First-principles data

marcasite-type CoAs₂, [100] axis strained uniaxially by -1% by PBE -> calculated electronic band gap 0.00 eV; vs observed: unstrained CoAs2 (P21/c): band gap 0.35 eV (thermal gap, approximate)
Li₈GeO₆ [No. 148] by PBE0@PBE -> calculated lowest direct bandgap 6.711 eV
SrPbTi₂O₆ [No. 121] by PBE (remark: without LO-TO splitting) -> highest optical phonon frequency at Γ 774 cm-1
hcp Cd by PET-OMat-S (machine-learned potential) -> elastic constant C44 7.92 GPa, Poisson's ratio (Voigt–Reuss–Hill average) 0.408, longitudinal wave speed cL in a polycrystal 2.514 km/s, polycrystalline transverse sound velocity 0.989 km/s, elastic Debye temperature θD 117.9 K; vs observed: C44 18.5 GPa (hcp, single crystal), Poisson's ratio 0.29 (hcp), longitudinal speed of sound 2780 m/s (293 K), transverse speed of sound 1500 m/s, or 1.5 km/s (from measured elastic properties), Debye temperature 209 K (compiled low-temperature limit)